Compound; Space group; System; Functional; Result; expt.
Sc3AlN4; Pm-3m; at 2 GPa; r2SCAN; calculated lowest direct band-gap energy E_dir 0.794 eV; -
monoclinic Ag₂CdSiSSe₃; Cm, #8; +1% biaxial strain in the (001) plane; HSE12; "calculated lowest direct band-gap energy E_dir 1.884 eV; elastic strain energy 0.901 meV per atom; avg. in-plane stress (+ = tension) 0.574 GPa"; -
rhombohedral Rb₂AuI; R-3m, #166; -; HSE06; calculated lowest direct band-gap energy E_dir 3.525 eV; -
double perovskite Ba₂YSbO₆; -; -; WC; calculated lowest direct band-gap energy E_dir 3.459 eV; -
trigonal RbCdYF₆; P312, #149; on the lattice of RbCdBiF6; LDA; calculated lowest direct band-gap energy E_dir 4.820 eV; -
MgCdS2; P-4m2; -3.6% biaxial strain in the (001) plane, other dimensions held; PBEsol; calculated lowest direct band-gap energy E_dir 2.222 eV; -
tetragonal beryllium sulfide; P4₂/mnm, #136; -; HSE06; calculated lowest direct band-gap energy E_dir 4.958 eV; -
rhombohedral NaAg₂InCl₆; R3, #146; -; LDA; calculated lowest direct band-gap energy E_dir 1.599 eV; -
orthorhombic HfPb₂GeO₈; Cmm2, #35; on the lattice of HfSn2GeO8; PBEsol; calculated lowest direct band-gap energy E_dir 0.894 eV; -
monoclinic SrCaYAgSe₄; P2/m, #10; -1.6% biaxial strain in the (001) plane; HSE06; calculated lowest direct band-gap energy E_dir 2.156 eV; -
monoclinic STO; P2₁/m, #11; -; HISS; calculated lowest direct band-gap energy E_dir 6.770 eV; SrTiO3 (cubic perovskite, Pm-3m): smallest direct gap = 3.75 eV (Γ-Γ)
tetragonal RbNa₄CuO₂Se; P4/mmm, #123; -; HSE06; calculated lowest direct band-gap energy E_dir 2.628 eV; -
tetragonal Mg₅S₄Te; I-4m2, #119; +2.25% biaxial strain in the (001) plane; PBEsol; calculated lowest direct band-gap energy E_dir 2.034 eV; -
monoclinic silver diphosphide; P2₁/c, #14; -; evGW0@r2SCAN; calculated lowest direct band-gap energy E_dir 1.191 eV; -
hexagonal LaFCl₂; P6₃/mmc, #194; -; rVV10; calculated lowest direct band-gap energy E_dir 3.967 eV; -
tetragonal GeSi₃; I-42d, #122; -; HSE06; calculated lowest direct band-gap energy E_dir 1.189 eV; -
monoclinic ScInAl₂N₄; C2/m, #12; +1.6% biaxial strain in the (100) plane; GW (G0W0@r2SCAN); calculated lowest direct band-gap energy E_dir 3.539 eV; -
rhombohedral SrCaO₂; R-3m, #166; -; WC; calculated lowest direct band-gap energy E_dir 3.525 eV; -
GaAl2B2N5; Imm2; -; BEEF-vdW; calculated lowest direct band-gap energy E_dir 3.247 eV; -
monoclinic tin(II) bromide; C2/m, #12; -; HSE06; calculated lowest direct band-gap energy E_dir 2.743 eV; SnBr2 (Pnma): band gap = 3.4 eV (powder, 300 K, diffuse reflectance)
hexagonal monocalcium aluminate; P6₃22, #182; -; HSE06; calculated lowest direct band-gap energy E_dir 5.085 eV; -
ZnO; F-43m; -1.6% biaxial strain in the (110) plane; PBEsol; calculated lowest direct band-gap energy E_dir 0.608 eV; unstrained ZnO (zinc blende, F-43m): band gap = 3.27 eV
tetragonal gallium(III) telluride; I4₁md, #109; -0.75% biaxial strain in the (001) plane; LDA; calculated lowest direct band-gap energy E_dir 0.942 eV; -
rhombohedral KBiSe₂; R3m, #160; at 6 GPa; HSE06; calculated lowest direct band-gap energy E_dir 2.064 eV; KBiSe2 (alloy, Fm-3m) at ambient pressure: band gap = 0.84 eV (diffuse reflectance)